DFT results

1. Sr2ZrTiO6 (space group I4/m), +3% biaxial strain in the (110) plane: GGA-PBE (remark: doubtful) hole effective mass m_h* harmonically averaged over directions 1.867 m_0
2. AuNaO4Sc2 (space group C2/m), -0.8% uniaxial strain along [100]: GGA-PBE strain energy per atom 0.523 meV per atom, tension-positive uniaxial stress -1.347 GPa
3. ordered Mg0.4Zn0.6O (space group Cm), -0.5% biaxial strain in the (001) plane: rigid-ion Morse (force field) atomic volume 11.8 Å³ per atom
4. Co (cobalt) (space group Fm-3m): GGA-PBE C12 170.5 GPa, C44 144.5 GPa, largest single-site spin moment (m_max) 1.738 Bohr magnetons [experiment: C12 160 GPa (298 K), C44 92 GPa (298 K); Co (cubic close-packed (fcc), nanocrystalline, Fm-3m): ordered moment 1.8 μB (film, 21.6 nm, for Co, 300 K, SQUID magnetometry)]
5. LuO8ScTa2 (space group P2): r2SCAN meta-GGA ⟨d_NN⟩ (Sc site, 8-fold coordination) 2.396 Å
6. TiO2 (space group P42/nmc): HSEsol calculated band-gap energy 3.92 eV [experiment: TiO2 (anatase, I41/amd): band gap 3.2 eV (bulk)]
7. CdHgCa2S4 (space group P3m1): r2SCAN meta-GGA C13 37.22 GPa, C33 69.93 GPa, C44 4.89 GPa, ν_VRH 0.417, longitudinal sound velocity v_l (polycrystalline) 3.936 km/s, polycrystalline transverse sound velocity 1.483 km/s
8. AlN3Ti4 (space group P63/mmc): GGA-PBE E_form -1.48 eV/atom
9. LiI (lithium iodide) (space group P63mc): GW (G0W0 from PBE) calculated band-gap energy 6.39 eV [experiment: LiI (P63mc): optical gap 6.12 eV (film, exciton spectrum)]
10. simple cubic tin, at 4 GPa: WC density of states within about 0.2 eV of the Fermi energy 0.519 states/eV per atom, average electron speed at the Fermi level 13.73 10⁵ m/s
11. MoN2Ta (space group P-6m2): DFT-LDA density of states within about 0.2 eV of the Fermi energy 0.459 states/eV per atom, average electron speed at the Fermi level 4.723 10⁵ m/s
12. Na2O (space group Pn-3m): SevenNet-0 (machine-learned potential) atomic volume 20.7 Å³ per atom [experiment: Na2O (Fm-3m): volume 14.25 Å³/atom (diffraction)]
13. Fe2MnNi9 (space group P4/mmm), +2.25% biaxial strain in the (001) plane: MACE-MPA-0 (machine-learned potential) atomic volume 11.5 Å³ per atom
14. BaSrHfTiO6 (space group Pmmm): GGA-PBEsol calculated band-gap energy 2.40 eV
15. Pt (platinum), +1.6% biaxial strain in the (001) plane, other dimensions held: GGA-PBEsol mean nearest-neighbour distance 2.793 Å, shortest center-to-vertex distance in the Pt coordination polyhedron 2.793 Å, longest Pt bond length in the first coordination shell 2.815 Å
16. CaMgFe4O8 (space group R3m): rigid-ion Morse (force field) (remark: without LO-TO splitting) ω_max(Γ) 819 cm^-1
17. Cu2AlGaO4 (space group Imm2), -0.5% biaxial strain in the (001) plane: GGA-PBEsol strain energy per atom 0.818 meV per atom, average of the two in-plane principal stresses (tension taken as positive) -2.236 GPa
18. MgCdTi2O6 (space group R3), -1.2% uniaxial strain along [1-100]: GGA-PBE atomic volume 11.3 Å³ per atom
19. AlCdInO4 (space group R3m), at 7.5 GPa: GGA-PBEsol atomic volume 11.7 Å³ per atom
20. GaAlAsSb (space group R3m), +3% shear strain between [1-100] and [11-20]: GW (G0W0 from PBE) (remark: doubtful: the step to a band edge, which was taken from another method's bands, may not hold here) calculated band-gap energy 0.95 eV
21. C2Mn6PtRu (space group P4/mmm): GGA-PBEsol (remark: doubtful) atomic volume 10.9 Å³ per atom
22. ordered W0.75Mo0.25Se2 (space group Pmm2), +1.2% uniaxial strain along [010]: PBE+D3(BJ) longest W bond length in the first coordination shell 2.535 Å, average transverse strain -0.059 %
23. MnTe2Zn (space group P-3m1): DFT-LDA (remark: not the ground state) atomic volume 22.5 Å³ per atom
24. Co3Fe3Ni2 (space group Pmmm), at 6 GPa: GGA-PBEsol longest Fe bond length in the first coordination shell 2.486 Å, volume strain ε_V -2.643 %